Calculated properties

Ta4N5 (space group I4/m, no. 87) / DFT (r2SCAN) / elongation of the Wulff shape: 1 / ECS flatness: 1.02 / percentage of total facet area from the dominant form in the equilibrium morphology: 60 % / area-averaged γ of the equilibrium crystal shape (ECS): 1.595 J/m^2 / nanoparticle formation energy (size 5 nm): -1.108 eV atom⁻¹ / particle sphericity from the Wulff construction: 0.83
RbCO (space group I4/mmm, no. 139) / DFT (r2SCAN) / ρ_calc: 3.40 g/cm^3 / formation energy with respect to competing phases: 353 meV atom⁻¹ / energy of cohesion: 4.64 eV atom⁻¹
Rh2GeAs (space group Pmc21) / DFT (r2SCAN) / shear modulus: 85 GPa / Young's modulus (Y): 220 GPa
Pd6AgHg5 (space group P2/m, no. 10), (001) facet / DFT (r2SCAN) (remark: on (001), next to Pd) / kinetic barrier to dissociation of surface-bound H2S with the r2SCAN meta-GGA: 0.41 eV / final-state energy for H2S dissociation onto adjacent sites (r2SCAN): -0.79 eV / r²SCAN transition state energy for dissociative chemisorption of H2S: -0.076 eV
NaAlSiO4 (space group P213) / r²SCAN+rVV10 / ρ_calc: 2.41 g/cm^3 / formation energy with respect to competing phases: 23 meV atom⁻¹ / energy of cohesion: 5.99 eV atom⁻¹ [experimental value: NaAlSiO4 (nepheline, hexagonal, P63): density 2.619 g/cm³]
Pd2Ag3 (space group R-3m, no. 166) / DFT (r2SCAN) / formation enthalpy: -0.1 eV atom⁻¹
CuIn2Ga2Sb2PTe2 (space group I-4m2, no. 119) / r²SCAN+rVV10 / volume: 28 Å^3/atom
RbAgHfTe3 (space group P21/m, no. 11) / a fit to the RPA's screening (on r²SCAN's bands) / reciprocal screening length: 1.19 Å⁻¹
Cd3ZnSe4 (space group P-43m) / hybrid DFT (HSE06) / calculated direct gap Eg^dir: 1.66 eV
Ni2TiAl (space group Fm-3m), (110) surface / RPBE / RPBE ΔE_ads(*N): -1.56 eV
CuAl2-type FeSn2 / BEEF-vdW / formation enthalpy: 0.1 eV atom⁻¹
Hf2In (space group I4/mcm, no. 140), (211) facet / r²SCAN+rVV10 / work function Φ: 4.3 eV
CoSO4·H2O (space group C2/c), neutral O vacancy, O-rich / r²SCAN+U / ΔEf: 3.2 eV
ZnAlPS (space group Pmn21) / r²SCAN+rVV10 / ρ_calc: 3.25 g/cm^3 / formation energy with respect to competing phases: -6 meV atom⁻¹ / energy of cohesion: 3.87 eV atom⁻¹
HfTiN (space group Cmmm, no. 65), (100) facet / DFT (r2SCAN) / DFT-r2SCAN adsorption energy of atomic fluorine: -3.296 eV
tetragonal Fe2B / DFT (r2SCAN) / net magnetic moment μ: 1.5 μB per atom [experimental value: net moment 1.27 μB/atom (at a low temperature, by magnetometry, on a single crystal)]